Simulation summary

| Formula | Space group | Case | experiment | Method | Remark | Result |
|---|---|---|---|---|---|---|
| GeSiO4 | P21 | +0.5% uniaxial strain along [100] | - | HSEsol | - | calculated smallest direct gap 6.443 eV |
| CMoNTa | No. 174 | - | - | r²SCAN | - | volume 11.3 Å³ per atom |
| WSiC2 | I-42d | - | - | PBE | - | density of states within about 0.2 eV of the Fermi level 0.630 states/eV per atom |
| CdSSeSn | No. 25 | - | - | PBEsol | doubtful | mean Fermi velocity 6.224 10⁵ m/s |
| tetragonal STO | No. 140 | - | band gap = 3.26 eV (perovskite, single crystal, 3 K, optical absorption) | HSE06 | - | calculated smallest direct gap 3.358 eV |
| BaCaHg2O4 | No. 123 | - | - | PBEsol | doubtful: it includes the strain energy of another functional's geometry | energy of formation -1.63 eV per atom |
| CdZn3S2Se2 | R3m | +2.4% biaxial strain in the (11-20) plane, other dimensions held | - | MACE-MPA-0 (machine-learned potential) | - | energy relative to the unstrained cell 10.67 meV/atom; mean in-plane stress, positive in tension 2.871 GPa |
| CO4Si | No. 65 | - | - | PBE | - | density 3.488 g/cm³; mean distance to the nearest neighbour 1.619 Å; lattice constant b 6.636 Å; lattice constant c 2.394 Å; mean distance from the C site to its 6 nearest neighbours 1.766 Å |
| AlPN2 | P-6m2 | on the lattice of AlBN2 | - | LDA | - | density of states within about 0.2 eV of the Fermi level 0.320 states/eV per atom; mean Fermi velocity 6.975 10⁵ m/s |
| FeGeMn | No. 194 | +2.25% shear deformation between [1-100] and [0001] | - | PET-OMat-S (machine-learned potential) | - | energy relative to the unstrained cell 0.383 meV/atom; shear stress 0.440 GPa |
| AgAu2Sn | No. 25 | +1.2% [010] uniaxial strain | - | PBEsol | doubtful: the k-mesh, or the interpolation on it, may be too coarse | energy relative to the unstrained cell 0.661 meV/atom; uniaxial stress, positive in tension 0.700 GPa |
| tetragonal BTO | - | - | - | r²SCAN | doubtful: it includes the strain energy of another functional's geometry | energy relative to the Pm-3m structure -5.61 meV/atom |
| La3Si2 | No. 127 | at p = 1 GPa | - | LDA | - | volume 25.8 Å³ per atom |
| antimony(III) telluride | No. 166 | - | volume = 31.24 Å³/atom (diffraction) | PET-MAD-S 1.6+D3(BJ) (machine-learned potential) | - | volume 32.9 Å³ per atom |
| Li2MoO4Zr | No. 187 | - | - | PBEsol | - | energy of formation -2.23 eV per atom |
| rock-salt lithium fluoride | - | (001) in-plane biaxial strain of -0.5% | unstrained LiF (Fm-3m): volume = 8.17 Å³/atom (diffraction) | r²SCAN | - | volume 8.1 Å³ per atom |
| Au3CsSe2 | No. 164 | (10-10) in-plane biaxial strain of -1.5% | - | r²SCAN | without LO-TO splitting | top optical phonon 239 cm⁻¹ |
| N4PbSi2 | No. 11 | - | - | PBEsol | - | mean electron mass 0.41 electron masses |
| TiSnAs2Se2 | Imm2 | on the lattice of TiSnAs2Te2 | - | r2SCAN+rVV10 | - | calculated band gap 0.00 eV |
| Bi2FeLaO6 | No. 146 | - | - | PET-OMat-S (machine-learned potential) | - | elastic constant C11 136.9 GPa; elastic constant C12 114.4 GPa; elastic constant C13 50.08 GPa; elastic constant C33 99.47 GPa; elastic constant C44 23.94 GPa |
| Sr2H3NO6 | P-62m | - | volume = 11.20 Å³/atom (293 K, diffraction) | PBEsol | - | volume 11.0 Å³ per atom |
| Lu2Ni3Si5 | Ibam | +2% uniaxial strain along [010] | - | PET-OMat-S (machine-learned potential) | - | volume 14.7 Å³ per atom |
| Bi2Cd2O7 | No. 227 | - | - | PBE+D3 | - | density of states within about 0.4 eV of the Fermi level 0.115 states/eV per atom |
| YScAlN3 | Imm2 | - | - | LDA | - | lattice constant a 3.120 Å; lattice constant b 4.595 Å; lattice constant c 9.376 Å; density 5.012 g/cm³; mean distance to the nearest neighbour 2.138 Å |